{"compound": "Ge2Sn2STe3", "space_group": "Pmmm", "method": "PET-MAD-S 1.6 (machine-learned potential)", "formation energy [eV/atom]": -0.14}
{"compound": "PdCa4O6", "space_group": "#167", "method": "r2SCAN", "electron effective mass [m_e]": 1.72}
{"compound": "lonsdaleite elemental silicon", "system": "+3.6% biaxial strain parallel to (0001)", "measured": "unstrained Si (4-layer polytype, P63/mmc): band gap = 1.2 eV (optical transmission)", "method": "WC", "computed band gap [eV]": 0.26}
{"compound": "Mg2SiO4 (dimagnesium silicate)", "space_group": "#164", "measured": "Mg2SiO4 (forsterite, Pnma): optical gap = 7.5 eV (single crystal, onset of absorption, possibly excitonic, band gap may be higher, optical transmission)", "method": "TPSS", "computed smallest direct gap [eV]": 4.942}
{"compound": "ordered Si1.5Ge0.5C", "space_group": "#44", "system": "-3% biaxial strain parallel to (001)", "method": "PET-OMat-S (machine-learned potential)", "energy relative to the unstrained cell [meV/atom]": 20.07, "mean in-plane stress, positive in tension [GPa]": -8.211}
{"compound": "Ga5C3N", "space_group": "#186", "method": "PET-OMat-S (machine-learned potential)", "formation energy [eV/atom]": 0.32}
{"compound": "ordered Hg0.5Zn0.5S", "space_group": "#3", "system": "ε_[001] = +2.4%, uniaxial", "method": "r2SCAN", "hole mass (harmonic mean over directions) [m_e]": 0.775}
{"compound": "ordered In0.5Al0.5N", "space_group": "#115", "method": "r2SCAN", "volume [Å³/atom]": 12.8}
{"compound": "SnNbSe2Te2", "system": "2D sheet, biaxial strain ε_∥ = +2.4%", "method": "PBE", "density of states within about 0.2 eV of the Fermi level [states/eV per atom]": 0.434, "energy relative to the unstrained cell [meV/atom]": 7.588, "mean in-plane stress, positive in tension [N/m]": 1.160}
{"compound": "HfSnSe4", "space_group": "P-4m2", "system": "at 1 GPa", "method": "PBEsol", "density of states within about 0.2 eV of the Fermi level [states/eV per atom]": 0.199}
{"compound": "beta-cobalt monoaluminide", "measured": "Debye temperature = 630 K (calorimetric, adiabatic low-temperature calorimetry)", "method": "MACE-MPA-0 (machine-learned potential)", "longitudinal speed of sound in a polycrystal [km/s]": 7.476, "transverse speed of sound in a polycrystal [km/s]": 4.340, "elastic Debye temperature [K]": 633.7}
{"compound": "Hf3N2O3", "space_group": "Cmcm", "method": "MACE-MPA-0 (machine-learned potential)", "volume [Å³/atom]": 14.2}